Computed values

Cs3Co2O5 (space group R32) was studied in a learned potential, on a structure that the potential relaxed and DFT didn't, where its volume by a learned potential, on a structure that it relaxed and DFT didn't equals 19.95 Å³ per atom, its formation energy by a learned potential, on a structure that it relaxed and DFT didn't equals -1.388 eV per atom and its energy above rivals by a learned potential, on a structure that it relaxed and DFT didn't equals 53 meV per atom.

Within a learned potential, on a structure that the potential relaxed and DFT didn't, Rb2MgTi5O12 (space group P2_1/m) is found to have a volume by a learned potential, on a structure that it relaxed and DFT didn't of 12.50 Å³ per atom, a formation energy by a learned potential, on a structure that it relaxed and DFT didn't of -2.997 eV per atom and an energy above rivals by a learned potential, on a structure that it relaxed and DFT didn't of 127 meV per atom.

Within a learned potential, on a structure that the potential relaxed and DFT didn't, Na5ZrB3O9 (space group P1) is found to have a volume by a learned potential, on a structure that it relaxed and DFT didn't of 12.15 Å³ per atom, a formation energy by a learned potential, on a structure that it relaxed and DFT didn't of -2.599 eV per atom and an energy above rivals by a learned potential, on a structure that it relaxed and DFT didn't of 53 meV per atom.

Within a learned potential, on a structure that the potential relaxed and DFT didn't, VCo5Pt2 (space group I4/mmm) is found to have a volume by a learned potential, on a structure that it relaxed and DFT didn't of 12.18 Å³ per atom, a formation energy by a learned potential, on a structure that it relaxed and DFT didn't of -0.178 eV per atom and an energy above rivals by a learned potential, on a structure that it relaxed and DFT didn't of 47 meV per atom.

Within a learned potential, on a structure that the potential relaxed and DFT didn't, Li2CrN2 (space group P-3m1) is found to have a volume by a learned potential, on a structure that it relaxed and DFT didn't of 8.21 Å³ per atom, a formation energy by a learned potential, on a structure that it relaxed and DFT didn't of -0.488 eV per atom and an energy above rivals by a learned potential, on a structure that it relaxed and DFT didn't of 158 meV per atom.

Within a learned potential, on a structure that the potential relaxed and DFT didn't, Ca4Co9O18 (space group Pbam) is found to have a volume by a learned potential, on a structure that it relaxed and DFT didn't of 10.00 Å³ per atom, a formation energy by a learned potential, on a structure that it relaxed and DFT didn't of -1.749 eV per atom and an energy above rivals by a learned potential, on a structure that it relaxed and DFT didn't of 140 meV per atom.

Within a learned potential, on a structure that the potential relaxed and DFT didn't, CrO2 (space group Cmcm) is found to have a volume by a learned potential, on a structure that it relaxed and DFT didn't of 11.02 Å³ per atom, a formation energy by a learned potential, on a structure that it relaxed and DFT didn't of -1.909 eV per atom and an energy above rivals by a learned potential, on a structure that it relaxed and DFT didn't of 91 meV per atom. As measured, CrO2 (P42/mnm) has a volume of 9.50 Å³/atom (diffraction) and a formation enthalpy of -582.8 kJ/mol (298 K).

Within a learned potential, on a structure that the potential relaxed and DFT didn't, Ti2ZnSi (space group P4/nmm) is found to have a volume by a learned potential, on a structure that it relaxed and DFT didn't of 15.72 Å³ per atom, a formation energy by a learned potential, on a structure that it relaxed and DFT didn't of -0.276 eV per atom and an energy above rivals by a learned potential, on a structure that it relaxed and DFT didn't of 273 meV per atom.

Within a learned potential, on a structure that the potential relaxed and DFT didn't, IrTa3S6 (space group P6_322) is found to have a volume by a learned potential, on a structure that it relaxed and DFT didn't of 17.61 Å³ per atom, a formation energy by a learned potential, on a structure that it relaxed and DFT didn't of -0.903 eV per atom and an energy above rivals by a learned potential, on a structure that it relaxed and DFT didn't of 202 meV per atom.

Within a learned potential, on a structure that the potential relaxed and DFT didn't, Cs2WO2F4 (space group Imm2) is found to have a volume by a learned potential, on a structure that it relaxed and DFT didn't of 20.62 Å³ per atom, a formation energy by a learned potential, on a structure that it relaxed and DFT didn't of -2.819 eV per atom and an energy above rivals by a learned potential, on a structure that it relaxed and DFT didn't of -64 meV per atom.

Within a learned potential, on a structure that the potential relaxed and DFT didn't, CsKFePO5 (space group P2_1/m) is found to have a volume by a learned potential, on a structure that it relaxed and DFT didn't of 18.74 Å³ per atom, a formation energy by a learned potential, on a structure that it relaxed and DFT didn't of -2.296 eV per atom and an energy above rivals by a learned potential, on a structure that it relaxed and DFT didn't of 27 meV per atom.

Within a learned potential, on a structure that the potential relaxed and DFT didn't, Li2Cu2GaGe (space group P3m1) is found to have a volume by a learned potential, on a structure that it relaxed and DFT didn't of 13.27 Å³ per atom, a formation energy by a learned potential, on a structure that it relaxed and DFT didn't of -0.167 eV per atom and an energy above rivals by a learned potential, on a structure that it relaxed and DFT didn't of 101 meV per atom.

Mn2CO3Br2 (space group C2) was studied in a learned potential, on a structure that the potential relaxed and DFT didn't, where its volume by a learned potential, on a structure that it relaxed and DFT didn't equals 16.90 Å³ per atom, its formation energy by a learned potential, on a structure that it relaxed and DFT didn't equals -1.602 eV per atom and its energy above rivals by a learned potential, on a structure that it relaxed and DFT didn't equals 75 meV per atom.

Within a learned potential, on a structure that the potential relaxed and DFT didn't, Ti2Rh4GaSb (space group P4/mmm) is found to have a volume by a learned potential, on a structure that it relaxed and DFT didn't of 14.64 Å³ per atom, a formation energy by a learned potential, on a structure that it relaxed and DFT didn't of -0.832 eV per atom and an energy above rivals by a learned potential, on a structure that it relaxed and DFT didn't of 27 meV per atom.

Within a learned potential, on a structure that the potential relaxed and DFT didn't, CaBe2B2O6 (space group P1) is found to have a volume by a learned potential, on a structure that it relaxed and DFT didn't of 8.39 Å³ per atom, a formation energy by a learned potential, on a structure that it relaxed and DFT didn't of -3.008 eV per atom and an energy above rivals by a learned potential, on a structure that it relaxed and DFT didn't of 90 meV per atom.

Within a learned potential, on a structure that the potential relaxed and DFT didn't, Lu2CoO4 (space group Fd-3m) is found to have a volume by a learned potential, on a structure that it relaxed and DFT didn't of 13.43 Å³ per atom, a formation energy by a learned potential, on a structure that it relaxed and DFT didn't of -3.083 eV per atom and an energy above rivals by a learned potential, on a structure that it relaxed and DFT didn't of 130 meV per atom.

KLi2WO3F3 (space group P2_1/m) was studied in a learned potential, on a structure that the potential relaxed and DFT didn't, where its volume by a learned potential, on a structure that it relaxed and DFT didn't equals 13.10 Å³ per atom, its formation energy by a learned potential, on a structure that it relaxed and DFT didn't equals -2.751 eV per atom and its energy above rivals by a learned potential, on a structure that it relaxed and DFT didn't equals 35 meV per atom.

Rb3AlC8Cl6 (space group P1) was studied in a learned potential, on a structure that the potential relaxed and DFT didn't, where its volume by a learned potential, on a structure that it relaxed and DFT didn't equals 21.82 Å³ per atom, its formation energy by a learned potential, on a structure that it relaxed and DFT didn't equals -1.176 eV per atom and its energy above rivals by a learned potential, on a structure that it relaxed and DFT didn't equals 24 meV per atom.

ordered Cs0.5Na0.5Sn (space group P2_1/c) was studied in a learned potential, on a structure that the potential relaxed and DFT didn't, where its volume by a learned potential, on a structure that it relaxed and DFT didn't equals 40.59 Å³ per atom, its formation energy by a learned potential, on a structure that it relaxed and DFT didn't equals -0.285 eV per atom and its energy above rivals by a learned potential, on a structure that it relaxed and DFT didn't equals 39 meV per atom.

Rb2Li8Be2O7 (space group Cm) was studied in a learned potential, on a structure that the potential relaxed and DFT didn't, where its volume by a learned potential, on a structure that it relaxed and DFT didn't equals 10.43 Å³ per atom, its formation energy by a learned potential, on a structure that it relaxed and DFT didn't equals -2.138 eV per atom and its energy above rivals by a learned potential, on a structure that it relaxed and DFT didn't equals 63 meV per atom.

Within a learned potential, on a structure that the potential relaxed and DFT didn't, Na2Zn2Co4O9 (space group Cm) is found to have a volume by a learned potential, on a structure that it relaxed and DFT didn't of 9.34 Å³ per atom, a formation energy by a learned potential, on a structure that it relaxed and DFT didn't of -1.451 eV per atom and an energy above rivals by a learned potential, on a structure that it relaxed and DFT didn't of 158 meV per atom.

Within a learned potential, on a structure that the potential relaxed and DFT didn't, Li7Si2AsO10 (space group Cm) is found to have a volume by a learned potential, on a structure that it relaxed and DFT didn't of 9.83 Å³ per atom, a formation energy by a learned potential, on a structure that it relaxed and DFT didn't of -2.593 eV per atom and an energy above rivals by a learned potential, on a structure that it relaxed and DFT didn't of 21 meV per atom.

Within a learned potential, on a structure that the potential relaxed and DFT didn't, TbAu2Bi5 (space group P4/nmm) is found to have a volume by a learned potential, on a structure that it relaxed and DFT didn't of 29.07 Å³ per atom, a formation energy by a learned potential, on a structure that it relaxed and DFT didn't of -0.180 eV per atom and an energy above rivals by a learned potential, on a structure that it relaxed and DFT didn't of 127 meV per atom.

NiRh3Al3 (space group R-3) was studied in a learned potential, on a structure that the potential relaxed and DFT didn't, where its volume by a learned potential, on a structure that it relaxed and DFT didn't equals 12.77 Å³ per atom, its formation energy by a learned potential, on a structure that it relaxed and DFT didn't equals -0.932 eV per atom and its energy above rivals by a learned potential, on a structure that it relaxed and DFT didn't equals 46 meV per atom.

Cu3ZnSiP7 (space group P-1) was studied in a learned potential, on a structure that the potential relaxed and DFT didn't, where its volume by a learned potential, on a structure that it relaxed and DFT didn't equals 16.52 Å³ per atom, its formation energy by a learned potential, on a structure that it relaxed and DFT didn't equals -0.140 eV per atom and its energy above rivals by a learned potential, on a structure that it relaxed and DFT didn't equals 82 meV per atom.

Ni8PbBi (space group Amm2) was studied in a learned potential, on a structure that the potential relaxed and DFT didn't, where its volume by a learned potential, on a structure that it relaxed and DFT didn't equals 14.61 Å³ per atom, its formation energy by a learned potential, on a structure that it relaxed and DFT didn't equals 0.070 eV per atom and its energy above rivals by a learned potential, on a structure that it relaxed and DFT didn't equals 76 meV per atom.

RbScF4 (space group Cmcm) was studied in a learned potential, on a structure that the potential relaxed and DFT didn't, where its volume by a learned potential, on a structure that it relaxed and DFT didn't equals 17.59 Å³ per atom, its formation energy by a learned potential, on a structure that it relaxed and DFT didn't equals -3.892 eV per atom and its energy above rivals by a learned potential, on a structure that it relaxed and DFT didn't equals 17 meV per atom.

Within a learned potential, on a structure that the potential relaxed and DFT didn't, Ca3ScPd12Ge2 (space group P2_1/m) is found to have a volume by a learned potential, on a structure that it relaxed and DFT didn't of 17.25 Å³ per atom, a formation energy by a learned potential, on a structure that it relaxed and DFT didn't of -0.707 eV per atom and an energy above rivals by a learned potential, on a structure that it relaxed and DFT didn't of 40 meV per atom.